Calculated properties

[DFT-PBEsol] B7N4P3 (R3m), -0.75% biaxial strain in the (0001) plane: volume = 8.1 Å³ per atom
[GFN1-xTB (tight binding)] CuPt-ordered InP0.5As0.5 (#160), biaxially strained by +1.5% in the (0001) plane: volume = 27.7 Å³ per atom
[DFT-PBEsol] cobalt monoaluminide (#198), biaxially strained by +2.4% in the (111) plane: volume = 12.1 Å³ per atom
[DFT-PBE] TiGeSi2N4O2 (#1): volume = 13.8 Å³ per atom
[PBE+D3(BJ)] rubidium auride (#221): volume = 33.7 Å³ per atom; vs experiment: volume = 34.64 Å³/atom (diffraction)
[MACE-MPA-0 (machine-learned potential)] NbNiAl2 (Fm-3m), at 4.5 GPa: volume = 13.7 Å³ per atom
[SevenNet-l3i5 (machine-learned potential)] Ba4HfO6 (#167), +1% [0001] uniaxial strain: volume = 19.0 Å³ per atom
[DFT-r2SCAN] ordered Sn0.4Si0.6 (#8), biaxially strained by -2% in the (001) plane: volume = 24.7 Å³ per atom
[DFT-r2SCAN] ordered NiSi0.25Ge0.75 (#6): volume = 12.9 Å³ per atom
[PET-OMAD-S (machine-learned potential)] niobium(III) nitride (#225), at 8 GPa: volume = 10.3 Å³ per atom; vs experiment: NbN (Fm-3m) at ambient pressure: volume = 10.47 Å³/atom (diffraction)
[CHGNet 0.3.0 (machine-learned potential)] LuInAl2As4 (#123): volume = 21.6 Å³ per atom
[PET-OMat-S (machine-learned potential)] ordered Ge0.25Si0.75O2 (#10), -0.8% [100] uniaxial strain: volume = 8.4 Å³ per atom
[DFT-PBE] Tl2Te5 (#87): volume = 37.4 Å³ per atom
[DFT-PBEsol] SnZn3O4 (#8): volume = 13.1 Å³ per atom
[SevenNet-0 (machine-learned potential)] VNbCN (#156): volume = 10.4 Å³ per atom
[DFT-PBE] CrMoN2 (#194), biaxially strained by +2.4% in the (0001) plane: volume = 9.4 Å³ per atom
[DFT-PBE] GaAlNP (#6): volume = 15.7 Å³ per atom
[DFT (LDA)] BiSbTe3 (R3m): volume = 32.2 Å³ per atom
[DFT-PBE] Sc5Al2N7 (R-3m): volume = 10.7 Å³ per atom
[PBE+D3(BJ)] SnPt2Se6 (#164): volume = 21.6 Å³ per atom
[DFT-PBEsol] Li2PtGa (#216): volume = 13.4 Å³ per atom; vs experiment: volume = 13.97 Å³/atom (diffraction)
[DFT-PBE] NbW (#65): volume = 16.9 Å³ per atom
[DFT-PBE] AuAg3 (#65): volume = 17.8 Å³ per atom
[DFT-r2SCAN] HfMoN2 (#174): volume = 11.5 Å³ per atom
[DFT-PBEsol] MnFePtCo (P4mm): volume = 12.6 Å³ per atom
[DFT-r2SCAN] InNaO (#123): volume = 16.5 Å³ per atom
[PET-OMAD-S (machine-learned potential)] MnWCoNi (#69): volume = 11.5 Å³ per atom
[PET-OMat-S+D3(BJ) (machine-learned potential)] ordered InSe0.5S0.5 (#187): volume = 27.9 Å³ per atom
[DFT-PBE] Ge4SiC3 (#25): volume = 14.8 Å³ per atom
[DFT-r2SCAN] SrTi2SnO6 (#123): volume = 12.0 Å³ per atom
[DFT-r2SCAN] CsCl-type MnRh: volume = 13.8 Å³ per atom; vs experiment: volume = 14.20 Å³/atom (diffraction)
[DFT-PBEsol] Pb2SrIrO6 (#225), at 3 GPa: volume = 14.5 Å³ per atom